Al8N5P3 in P3m1 was studied in DFT (LDA), where its density of states within about 0.4 eV of the Fermi energy equals 0.061 states/eV per atom. Within DFT-PBE, CuAu-I ordered InGaAs2 in P-4m2 (remark: without LO-TO splitting) is found to have a top zone-centre optical mode of 229 cm-1. CuMnO2 in P-1 (at 10 GPa) was studied in DFT-PBEsol, where its longest O–X distance (X = first-shell neighbor) equals 1.913 Å and its ΔV/V0 equals -7.753 %. LaBiGa₂O₆ in P4/mmm (under an applied pressure of 6 GPa) was studied in mBJ (remark: doubtful), where its CBM effective mass equals 0.81 m₀. MgFBr in P63/mmc (+2.4% uniaxial strain along [1-100], other dimensions held) was studied in DFT-HSE06, where its computed band gap equals 5.05 eV. Within DFT (LDA), a sheet of WMoTe4 (+1.6% biaxial strain in its plane) is found to have an energy difference ΔE with respect to the unstrained lattice of 6.284 meV atom⁻¹ and a mean in-plane 2D stress (positive = tensile) of 1.752 N/m. Within rigid-ion Morse (force field), ZrO₂ in P4₂/nmc ([001] axis strained by +2%, remaining dimensions unchanged) (remark: doubtful; without LO-TO splitting) is found to have a top zone-centre optical mode of 709 cm-1. In the lab, unstrained ZrO2 (tetragonal, P42/nmc) shows a highest zone-centre phonon of 648 cm⁻¹ (powder, Raman spectroscopy). 1T-ZrSe₂ was studied in GFN1-xTB (tight binding) (remark: doubtful: it relaxed to a cell whose proportions differ from the given one's by over 8%), where its mean atomic volume equals 24.4 Å³/atom. BeSe in P4₂/mnm was studied in DFT-PBE, where its computed band gap equals 4.11 eV. In experiments on BeSe (F-43m), the band gap is 4.2 eV. Within DFT-r2SCAN, SnSi₅ in P3m1 is found to have a B0 of 83 GPa. La₇Ni₃ in P6₃mc was studied in optB86b-vdW, where its density of states within about 0.4 eV of the Fermi energy equals 1.186 states/eV per atom. MgGeN2 in R-3m (-1% biaxial strain in the (0001) plane) was studied in DFT-PBEsol, where its lattice parameter along the a axis equals 2.935 Å, its unit-cell edge length c equals 14.96 Å, its ρ_calc equals 5.580 g/cm3, its average nearest-neighbor distance equals 2.067 Å, its shortest N–X distance (X in the first shell) equals 2.027 Å and its longest N–X distance (X = first-shell neighbor) equals 2.185 Å. As measured, unstrained MgGeN2 (Pna21) has a density of 4.41 g/cm³ (X-ray density, X-ray powder diffraction). Os₂CdZn₄Ga in R-3m (under an applied pressure of 4 GPa) was studied in DFT-PBE, where its computed band gap equals 0.00 eV. Within vdW-DF2, BaSrCr₂O₆ in Fm-3m (+3% biaxial strain parallel to (001), zero out-of-plane strain) is found to have a density of states within about 0.2 eV of the Fermi energy of 0.784 states/eV per atom and a maximum spin magnetic moment on a single atom of 1.757 μB. BaTiO₃ in Pm-3m (constrained to the SrTiO₃ lattice) was studied in DFT-HSE06, where its computed minimum direct band gap equals 3.348 eV. When unstrained BaTiO3 (Pm-3m) is measured, the band gap is 3.41 eV (thermal gap from high-temperature equilibrium conductivity (above 600 C), conductivity minimum vs PO2). Within DFT-PBEsol, HfTi3O8 in Cmmm (+1.5% biaxial strain in the (100) plane) is found to have a CBM effective mass of 1.02 m₀.